First-principles data

When monoclinic ordered Hf₀.₅Zr₀.₅O₂ (space group P2₁, monoclinic) (ε_biax = +3% in the (010) plane) is calculated with HSE06@PBE, the computed smallest direct gap is 6.153 eV.
When MgCdSn2O6 (space group Cm) (-3% uniaxial strain along [100]) is calculated with DFT (r2SCAN), the computed smallest direct gap is 1.815 eV.
We ran GW (G0W0 from PBE) on 4H-silicon carbide (under uniaxial strain of -3% in the [0001] direction, other dimensions fixed) and found that its computed smallest direct gap is 4.355 eV. Experimentally, unstrained SiC (3C, F-43m) has a smallest direct gap of 6.0 eV (298 K).
We ran DFT (r2SCAN) on orthorhombic sodium tetrafluoroborate and found that its computed smallest direct gap is 8.977 eV.
We ran DFT-LDA on rocksalt germanium telluride and found that its computed smallest direct gap is 0.157 eV.
We ran HSE06@PBE on Rb3NbS4 (space group I-42m) and found that its computed smallest direct gap is 3.673 eV.
When BN (space group P-6m2) (+1.5% biaxial strain in the (0001) plane) is calculated with DFT-LDA, the computed smallest direct gap is 4.166 eV. Experiment gives BN (hexagonal layered, P63/mmc) a smallest direct gap of 6.36 eV (film, 300 K, photocurrent excitation spectroscopy).
When hexagonal ordered Si₀.₅Ge₀.₅ (space group P6̄m2, hexagonal) (ε_biax = -0.8% in the (0001) plane) is calculated with GW (G0W0 from PBE), the computed smallest direct gap is 1.258 eV.
We ran HSE06@PBE on orthorhombic ordered PbS₀.₂₅Se₀.₃₇₅Te₀.₃₇₅ (space group Pmm2, orthorhombic) (under uniaxial strain of +2% in the [001] direction, other dimensions fixed) and found that its computed smallest direct gap is 1.024 eV.
When monoclinic Cd₃SSe₂ (space group Cm, monoclinic) is calculated with HSE06@PBE, the computed smallest direct gap is 1.504 eV.
When LaYGa2O6 (space group R32) (at 5 GPa) is calculated with HSE06@PBE, the computed smallest direct gap is 5.416 eV.
When orthorhombic CdAs (space group Pbca, orthorhombic) is calculated with HSE06@PBE, the computed smallest direct gap is 0.985 eV.
We ran vdW-DF-C09 on tetragonal SnTiSrPbO₆ (space group P4/mmm, tetragonal) (in the PbSrZrSnO₆ lattice) and found that its computed smallest direct gap is 1.488 eV.
We ran DFT (PBEsol) on cubic BiRbK₂Cl₆ (space group Fm3̄m, cubic) and found that its computed smallest direct gap is 3.848 eV.
We ran HSE06@PBE on SiO2 (space group Fd-3m) (+3.6% uniaxial strain along [001], other dimensions held) and found that its computed smallest direct gap is 7.067 eV. Measurements on unstrained SiO2 (P42/mnm) find an optical gap of 8.75 eV (single crystal, 290 K, optical absorption threshold).
We ran PBE0 on Hg3SSeTe (space group P3m1) (+1.6% biaxial strain in the (0001) plane) (remark: doubtful: the k-mesh, or the interpolation on it, may be too coarse) and found that its computed smallest direct gap is 0.659 eV.